Calculated properties

According to PBE, Au on the Mg site in spinel MgRh<sub>2</sub>O<sub>4</sub> [#227] (on 1 of 8 sublattice sites) (remark: doubtful) has a cell spin magnetic moment of 0.960 μ_B.
According to LDA, the 2H-aluminum nitride (11-20) surface (7.8 Å thick film) has an ionization energy of 5.90 eV. Measurements on AlN (P63mc) find an ionisation energy of 9.5 eV (air-exposed epitaxial film, unchanged after sputter and anneal, synchrotron ARUPS).
At the HSE06 level, an isolated sheet of GeBiSbSe<sub>4</sub> (remark: doubtful) shows an EA of 4.66 eV.
At the PBEsol level, the (10-10) surface plane of zirconium nitride (ZrN) [#194] (11.0 Å thick film) shows an avg. NN distance r<sub>NN</sub> of 2.241 Å, a film thickness (nucleus to nucleus) of 9.479 Å and a shortest interatomic contact of 2.170 Å.
At the PBEsol level, the (10-10) surface of Ce2ZrO6 [P-3m1] (6.6 Å film) shows a computed E<sub>g</sub> of 2.02 eV.
According to PBEsol, Mn<sub>2</sub>SO<sub>3</sub> [#26] has a density ρ of 4.352 g/cm^3, an avg. NN distance r<sub>NN</sub> of 1.946 Å, a lattice parameter along the a axis of 2.923 Å, a cell length b of 5.464 Å, a c of 9.076 Å and a mean bond length at the O site for 3-fold coordination of 1.911 Å.
At the LAK level, BaSr2Ti3O9 [P-3m1] shows an electron effective mass m* of 0.65 mₑ.
At the HSE06 level, Ga3AlAs2P2 [P1] shows a computed maximum gap around the Fermi energy of 2.089 eV and a computed gap between the highest occupied and lowest unoccupied levels of 2.089 eV.
At the r2SCAN level, the TiGeSi (100) surface [#43] (6.2 Å thick film) (remark: doubtful: it includes the strain energy of another functional's geometry) shows a surface energy per unit area of 1.88 J m-2.
According to PBEsol0, a neutral Si vacancy in zinc blende Si<sub>0.5</sub>Ge<sub>0.5</sub> [#216] (calculated in a cell of 54 atoms) has a highest spin moment of any atom of 0.175 μ_B.
At the PBE level, the (11-20) surface of InGaAsP [P3m1] (8.3 Å film) shows a surface energy per unit area of 0.47 J m-2.
According to LDA, the NiPt (10-10) surface [#166] (6.2 Å thick film) has a surface energy per unit area of 2.46 J m-2.
At the r2SCAN+rVV10 level, the NbVO<sub>5</sub> (010) surface [#8] (5.5 Å thick film) shows a computed direct gap E<sub>g</sub>,dir of 2.272 eV.
According to r2SCAN, Ba on the Cs site in CsHg<sub>2</sub> [#227] (on 1 of 8 sublattice sites) has a lattice parameter along the a axis of 9.463 Å, a mean dopant-site bond length (CN = 16) of 3.873 Å and a change in average atomic volume of -2.153 %.
According to WC, neutral interstitial H in TiTaMo<sub>2</sub>Si<sub>8</sub> [#21] (calculated in a cell of 24 atoms) has an average DOS within approximately ±0.4 eV of the Fermi level of 0.363 states/eV per atom.
According to r2SCAN, the (010) surface plane of silver(III) oxide (Ag<sub>2</sub>O<sub>3</sub>) [#43] (9.7 Å thick film) has an EA of 6.45 eV.
According to MS2, LaYTa<sub>2</sub>O<sub>8</sub> [#3] (remark: doubtful: it includes the strain energy of another functional's geometry) has a formation energy of -3.40 eV atom⁻¹.
At the PBEsol level, the (11-20) surface of Y2ScInN4 [R-3m] (8.4 Å film) shows an ionization energy of 3.43 eV.
According to PBE, an isolated sheet of Bi<sub>2</sub>Se<sub>2</sub>Te has a lattice parameter along the a axis of 4.269 Å, an avg. NN distance r<sub>NN</sub> of 2.965 Å, a height difference Δz between the highest and lowest atoms of 7.296 Å and a mean bond length at the Bi site for 6-fold coordination of 3.077 Å.
At the PBE+D3(BJ) level, an isolated sheet of PbCdTe<sub>2</sub> [#160] (1 monolayer) (remark: doubtful) shows an EA of 4.58 eV.
At the PET-OMat-S (machine-learned potential) level, Hf<sub>2</sub>Zr<sub>2</sub>C<sub>3</sub>N [#166] (remark: without LO-TO splitting) shows a maximum zone-center phonon frequency (no LO-TO splitting) of 670 cm^-1.
According to PET-MAD-S 1.6 (machine-learned potential), PtCoOSe [#160] (remark: without LO-TO splitting) has a maximum zone-center phonon frequency (no LO-TO splitting) of 623 cm^-1.
At the PBEsol level, chalcopyrite zinc germanium arsenide [#122] (at a (001) biaxial strain of +3%) shows a lattice parameter along the a axis of 5.829 Å and a c of 10.85 Å. Measurements on unstrained ZnGeAs2 (chalcopyrite, I-42d) find a = 5.672, c = 11.153 Å (298 K).
At the PBEsol level, the ordered Zr<sub>0.5</sub>Ti<sub>0.5</sub>Si<sub>2</sub> (110) surface [#22] (4.2 Å thick film) shows an average DOS within approximately ±0.2 eV of the Fermi level of 0.437 states/eV per atom.
According to PBEsol, a (100) slab of ordered Ti<sub>0.5</sub>Zr<sub>0.5</sub> (thickness ≈ 8 Å, indexed as {11-20} in the underlying hexagonal cell, Ga substituted for the outermost Ti) has an E<sub>vac</sub> − E<sub>F</sub> of 3.47 eV.
At the PBE level, a neutral P self-interstitial in ordered RuP<sub>0.5</sub>Sb<sub>0.5</sub> [#31] (calculated in a cell of 32 atoms) shows an average DOS within approximately ±0.4 eV of the Fermi level of 0.506 states/eV per atom.
According to PBE, TiIrO<sub>4</sub> [#65] has a lattice parameter along the a axis of 6.483 Å, a cell length b of 6.532 Å and a c of 3.092 Å.
According to PBE, Se on the P site (next to 6 Al) in ScAl<sub>2</sub>P<sub>3</sub> [#187] (on 1 of 12 sublattice sites) (remark: doubtful: the average over energy may be far from the value at the Fermi level itself, and can even change the other way) has an average DOS within approximately ±0.4 eV of the Fermi level of 0.213 states/eV per atom.
At the PBE level, a neutral Sn-on-Si antisite (site 3 of 4) in SnGeSi<sub>4</sub>N<sub>8</sub> [#6] (calculated in a cell of 28 atoms) shows an average outward displacement of the defect's nearest neighbors of 0.231 Å and a largest displacement of a host atom of 0.407 Å.
At the PBEsol level, the (111) surface of Fe [Fm-3m] (9.8 Å film) (remark: doubtful) shows an E<sub>vac</sub> − E<sub>F</sub> of 5.28 eV. As measured, Fe (Im-3m) has a work function of 4.81 eV ((111) face).
According to HSE06@PBE, the B1 lithium chloride (110) surface (10.7 Å thick film) has an EA of 1.33 eV.
At the r2SCAN+D4 level, ordered In<sub>0.75</sub>Ga<sub>0.25</sub>Se [#156] shows a computed maximum gap around the Fermi energy of 0.793 eV and a computed gap between the highest occupied and lowest unoccupied levels of 0.793 eV.